Computed values

compound	symmetry	theory	result	expt.
monoclinic CaNi2O4	P2/c, #13	r²SCAN	density 4.70 g/cm^3; signed distance to the hull of all other phases (positive above) 55 meV atom⁻¹; E_coh per atom 4.92 eV/atom	-
ilmenite FeTiO3	-	r²SCAN	volume per atom 10 Å^3/atom	volume = 10.53 Å³/atom (diffraction)
AgZn2GaSe4	I-42m	Boltzmann equation in r2SCAN	fractional contribution of intermode tunnelling to κph at T = 300 K from the phonon Boltzmann equation in r2SCAN 3.87 %; ratio of the largest to the smallest principal lattice thermal conductivity at 300 K calculated with r2SCAN 1.1; lattice thermal conductivity along the least conductive direction at 300 K (r2SCAN) 3.01 W/(m K); average frequency-normalised phonon broadening at 300 K at the r2SCAN level 2.1 %; lattice thermal conductivity (κxx + κyy + κzz)/3 at 300 K (r2SCAN, BTE) 3.14 W/(m K)	-
orthorhombic Rb2ZnBr4	Pnma, #62	r2SCAN+rVV10	density 3.86 g/cm^3; signed distance to the hull of all other phases (positive above) -10 meV atom⁻¹; E_coh per atom 2.93 eV/atom	-